First-principles data

r²SCAN + spin-orbit coupling run on ReO3Cl (space group P21/c) finished: r2SCAN gap with the coupling = 3.95 eV
r²SCAN+rVV10 run on KScGeSe3 (space group #11) finished: energy above hull = 3 meV/atom, cohesive energy = 4.22 eV/atom, density = 4.06 g/cm³
r2SCAN meta-GGA run on TiCoIr2 (space group #123) finished: interband ε2 (0.5 eV) = 85, interband ε2 (0.75 eV) = 58, interband ε2 (1 eV) = 40, interband ε2 (1.25 eV) = 31, interband ε2 (1.5 eV) = 32, interband ε2 (2 eV) = 29
r2SCAN meta-GGA run on Ag2CuAuF6 (space group #2) finished: mean Bader charge (Ag) = 0.79 e, mean Bader charge (Cu) = 1.41 e, mean Bader charge (Au) = 1.10 e, mean Bader charge (F) = -0.68 e
r²SCAN shifted to the HSE06 gap run on LaAlO3 (space group #74) finished: onset of direct absorption at 1 per μm = 5.82 eV, theoretical onset above band gap = 0.69 eV, onset of direct absorption at 10 per μm = 6.12 eV, direct absorption at 589 nm = 0.00 per μm, efficiency of an ideal solar cell 0.5 μm thick by direct absorption = 0.0 %
r2SCAN meta-GGA run on SrB3O4(OH)3 (space group #14) finished: theoretical least direct gap = 6.29 eV
r2SCAN meta-GGA run on TiPd8Cu2 (space group C2/m) finished: permittivity at 633 nm (ε1) = -16, permittivity at 633 nm (ε2) = 28
r²SCAN+rVV10 shifted to the HSE06 gap run on CuIBr3 (space group #2) finished: refractive index at long wavelengths = 2.73, electronic permittivity = 7.45, refractive index at 589 nm = 1.95, birefringence at long wavelengths = 1.958, birefringence at 589 nm = 1.515, onset of direct absorption at 1 per μm = 1.38 eV
r2SCAN meta-GGA run on Fe5Rh2Pd2 (space group C2/m) finished: resistivity times mean free path along worst axis = 13.2 ×10⁻¹⁶ Ω m², spin polarisation of current = 55 %
r²SCAN+U+rVV10 run on Cs3AgMn2Br8 (space group #164) finished: energy of formation = -1.47 eV/atom
r2SCAN meta-GGA run on Nb3PdCu (space group #107) finished: states at the Fermi level per eV per atom of its element (Nb 4d) = 0.75, states at the Fermi level per eV per atom of its element (Pd 4d) = 0.23, states at the Fermi level per eV per atom of its element (Cu 3d) = 0.12
HSE06 hybrid DFT run on Y2Br2F (space group #12) finished: theoretical least direct gap = 1.20 eV, theoretical band gap with spin-orbit coupling = 1.05 eV
r2SCAN meta-GGA run on Sr2SnO4 (space group #55) finished: theoretical least direct gap = 3.22 eV, theoretical band gap with spin-orbit coupling = 3.10 eV; vs measured: Sr2SnO4 (Cmce): optical gap 4.6 eV (roughly, at an unstated temperature, by optical absorption)
r2SCAN meta-GGA run on ScHf2Zn6 (space group #191) finished: elastic constant (C11) = 225 GPa, elastic constant (C12) = 53.0 GPa, elastic constant (C13) = 69.3 GPa, elastic constant (C33) = 166 GPa, elastic constant (C44) = 76.2 GPa
r2SCAN meta-GGA run on K2ZnCr2O8·2H2O (space group #15) finished: hole mass (along b) = 5.5 m_e, hole mass (at 3° from [10−1]) = 13 m_e, hole mass (at 9° from [101]) = 32 m_e
r²SCAN+U+rVV10 run on FeNF2 (space group C2/m) finished: mean Bader basin volume (Fe) = 10.4 Å³, mean Bader basin volume (N) = 17.4 Å³, mean Bader basin volume (F) = 14.8 Å³
r²SCAN shifted to the HSE06 gap + spin-orbit coupling run on LiBi2TaS6 (space group R3) finished: theoretical onset above band gap = 0.04 eV, onset of direct absorption at 10 per μm = 1.88 eV, direct absorption at 589 nm = 26 per μm, efficiency of an ideal solar cell 0.5 μm thick by direct absorption = 29.1 %
r2SCAN meta-GGA run on YPbSn (space group #63) finished: electrons per atom (filled shells, Sn 5s) = 1.4, band centre from the Fermi level (filled shells, Sn 5s) = -7.25 eV, electrons per atom (filled shells, Sn 5p) = 2.7, band centre from the Fermi level (filled shells, Sn 5p) = -2.42 eV
r2SCAN meta-GGA run on Li2TaO3 (space group #12) finished: bulk modulus = 119 GPa
r²SCAN+U shifted to the HSE06 gap run on V6O7F5 (space group #1) finished: refractive index at long wavelengths = 2.63, electronic permittivity = 6.90, refractive index at 589 nm = 2.36, birefringence at long wavelengths = 0.577, birefringence at 589 nm = 1.095, onset of direct absorption at 1 per μm = 1.22 eV
r2SCAN meta-GGA run on Mg3Ni2Rh (space group #164) (remark: metallic, and in good metals electrons carry most of the heat) finished: bulk over shear modulus = 1.72, longitudinal sound speed = 5.78 km/s, transverse sound speed = 3.30 km/s, mean sound speed = 3.67 km/s, Debye temperature = 453 K, minimum lattice thermal conductivity = 1.2 W/(m K)
HSE06 hybrid DFT run on Cs2SeCl4 (space group #139) finished: theoretical band gap = 3.44 eV
r2SCAN meta-GGA run on Na2NiSeS (space group #36) finished: field gradient Vzz (Ni) = -12.4 ×10²¹ V/m², field gradient's asymmetry (Ni) = 0.00, quadrupole coupling size (Ni) = 48.6 MHz, highest NQR line (Ni) = 24.3 MHz, field gradient Vzz (Se) = -13.6 ×10²¹ V/m², field gradient's asymmetry (Se) = 0.06
r2SCAN meta-GGA run on VPt12In3 (space group P4/mmm) finished: states at the Fermi level per eV per atom of its element (V 3d) = 1.10, states at the Fermi level per eV per atom of its element (Pt 5d) = 0.78, states at the Fermi level per eV per atom of its element (In 5s) = 0.086, states at the Fermi level per eV per atom of its element (In 5p) = 0.083
r²SCAN+rVV10 run on InSnSb (space group #160), recoil-free γ-ray resonance absorption by antimony-121 finished: mean isomer shift against InSb = -0.95 mm/s
r²SCAN + spin-orbit coupling run on BaAg2SiTe2S2 (space group C2) finished: valence spin splitting = 4 meV, valence spin splitting coefficient α = 0.16 eV Å, conduction spin splitting = 2 meV, conduction spin splitting coefficient α = 0.11 eV Å
r2SCAN meta-GGA run on Ag2F3 (space group #167) finished: absorption of a small sphere in water (400 to 700 nm) = 6.7 μm²/μm³, absorption of a small sphere in water (700 to 1350 nm) = 28 μm²/μm³
HSE06 hybrid DFT run on Tl2SrCu2F7 (space group #139) finished: sizes of the largest moments within atomic spheres (Cu) = 0.43 μB
r2SCAN meta-GGA run on Sc5HfAl3 (space group P63/mcm) finished: electrons per atom (filled shells, Sc 3d) = 1.8, band centre from the Fermi level (filled shells, Sc 3d) = -1.34 eV, electrons per atom (filled shells, Hf 5d) = 3.1, band centre from the Fermi level (filled shells, Hf 5d) = -1.45 eV, electrons per atom (filled shells, Al 3p) = 2.7, band centre from the Fermi level (filled shells, Al 3p) = -1.91 eV
r2SCAN meta-GGA run on Sr (space group P63/mmc) finished: colour CIELAB (L*) = 84, colour CIELAB (a*) = 1, colour CIELAB (b*) = 3, colour CIELAB (C*) = 3
r²SCAN shifted to the HSE06 gap run on Li4SeO5 (space group C2/c) finished: refractive index at long wavelengths = 1.70, electronic permittivity = 2.88, refractive index at 589 nm = 1.72, birefringence at long wavelengths = 0.033, birefringence at 589 nm = 0.036, Abbe number = 51
r²SCAN+rVV10 shifted to the HSE06 gap run on Na3Y2TiTe6 (space group #12) finished: theoretical onset above band gap = 0.48 eV, onset of direct absorption at 10 per μm = 2.78 eV, direct absorption at 589 nm = 1.1 per μm, efficiency of an ideal solar cell 0.5 μm thick by direct absorption = 15.0 %